Simulation summary

crystal & space group & functional & remark & result & lab value \\
\hline
In$_{2}$BP$_{3}$O$_{12}$ & P6$_{3}$/m, #176 & vdW-DF3-opt2 & - & lattice parameter a 8.185 Å; unit-cell edge length c 7.810 Å & a = 8.17, c = 7.737 Å (293 K, diffraction) \\
β-NbPt$_{3}$ & - & vdW-DF-cx & - & volume per atom 15.5 Å3/atom & volume = 15.35 Å³/atom (diffraction) \\
ZrB12 & Fm-3m & r²SCAN & - & volume per atom 7.8 Å3/atom & volume = 7.82 Å³/atom (293 K, diffraction) \\
V$_{4}$O$_{7}$ & P$\bar{1}$, #2 & HSEsol & - & volume per atom 9.8 Å3/atom & volume = 9.82 Å³/atom (diffraction) \\
HfRh & Pm$\bar{3}$m, #221 & vdW-DF3-opt2 & - & speed of sound for longitudinal waves 4.03 km s⁻¹; transverse speed of sound 1.31 km s⁻¹; θ$_{Debye}$ 160 K & HfRh (phase not stated): Debye temperature = 270 K (calorimetric, annealed 3 h at 1600 C) \\
BaMnO$_{3}$ & P6$_{3}$mc, #186 & optB88-vdW & without LO-TO splitting & highest-frequency Γ mode without LO–TO splitting 650 cm-1 & highest zone-centre phonon = 660 cm⁻¹ (single crystal, 295 K, Raman) \\
Th$_{3}$Si$_{2}$ & P4/mbm, #127 & PBE0 & - & volume per atom 25.6 Å3/atom & volume = 25.50 Å³/atom (diffraction) \\
MgTa$_{2}$O$_{6}$ & P4$_{2}$/mnm, #136 & PBE & - & volume per atom 11.7 Å3/atom & volume = 11.38 Å³/atom (diffraction) \\